Computed values

Within r2SCAN, NaCoGeO4 (space group P2/m) is found to have an atomic volume of 11.0 Å^3/atom. V2Mo (space group I4/mmm) was studied in r2SCAN, where its atomic volume equals 13.9 Å^3/atom. awaruite (FeNi3) was studied in r2SCAN, where its atomic volume equals 10.8 Å^3/atom. In the lab, it shows a volume of 11.14 Å³/atom (diffraction). Cu2MgIn2S5 (space group Cm) was studied in r2SCAN, where its atomic volume equals 21.5 Å^3/atom. Within r2SCAN, AlCl3 (space group Fddd) is found to have an atomic volume of 22.4 Å^3/atom. Experimentally, AlCl3 (C2/m) has a volume of 22.09 Å³/atom (diffraction). Within HSE06, Ag2B4O7 (space group Fdd2) is found to have an atomic volume of 10.8 Å^3/atom. Rb2HfO3 (space group Cmc2_1) was studied in r2SCAN, where its atomic volume equals 23.1 Å^3/atom. ThMg2Bi2 (space group P-3m1) was studied in r2SCAN, where its atomic volume equals 29.9 Å^3/atom. Li2PdC2 (space group P-3m1) was studied in HSE06, where its atomic volume equals 13.2 Å^3/atom. HfO2 (space group Pca21) was studied in r2SCAN, where its atomic volume equals 11.1 Å^3/atom. In the lab, HfO2 (P21/c) shows a volume of 11.53 Å³/atom (diffraction). K8CdZn7As8 (space group P-6m2) was studied in r2SCAN+rVV10, where its atomic volume equals 26.1 Å^3/atom. Within r2SCAN, LSO (Lu2SiO5) is found to have an atomic volume of 12.8 Å^3/atom. In the lab, Lu2SiO5 (C2/c) shows a volume of 12.86 Å³/atom (293 K, diffraction). Pa2CBi (space group R-3m) was studied in r2SCAN, where its atomic volume equals 21.7 Å^3/atom. Within r2SCAN+D4, Sc2HfC2 (space group P-3m1) is found to have an atomic volume of 15.5 Å^3/atom. Within r2SCAN+rVV10, KLaCd2Te2S2 (space group R-3m) is found to have an atomic volume of 32.0 Å^3/atom. Ag2Be6ScAlO10 (space group P-3m1) was studied in r2SCAN, where its atomic volume equals 8.9 Å^3/atom.